Calculated properties

Calculations on MgSc2Se4 spinel with an optimally tuned hybrid with spin-orbit coupling yield a theoretical E_gap of 2.49 eV. Experimentally, it has a band gap of 2.3 eV (powder, optical absorption). Calculations on Y3InN4 (R-3m) with HSE06 yield a theoretical E_gap of 1.87 eV. With r2SCAN+U+rVV10, we obtain for Co3O2(TeO3) (P1) a theoretical E_gap of 0.00 eV. Calculations on orthorhombic O5SnTi2 (Pnma) with r2SCAN+rVV10 yield a theoretical E_gap of 1.45 eV. Calculations on cubic CsSi (P-43n) with HSE06 yield a theoretical E_gap of 2.14 eV. With r2SCAN, we obtain for orthorhombic AlBiO3 (Pcca) a theoretical E_gap of 2.80 eV. Calculations on cubic Pt4Sb4Th3 (P-43m) with HSE06 yield a theoretical E_gap of 0.87 eV. Calculations on orthorhombic La3Ru7 (Pnma) with r2SCAN yield a theoretical E_gap of 0.00 eV. With r2SCAN+rVV10, we obtain for CuNiCoSnS4 (P4/nmm) a theoretical E_gap of 0.00 eV. With HSE06, we obtain for monoclinic In6Na9S16V (P2) a theoretical E_gap of 2.41 eV. Calculations on monoclinic Mo2SiZr2 (C2/m) with r2SCAN yield a theoretical E_gap of 0.00 eV. With r2SCAN+U, we obtain for NiFe2O4 (Cm) a theoretical E_gap of 1.65 eV.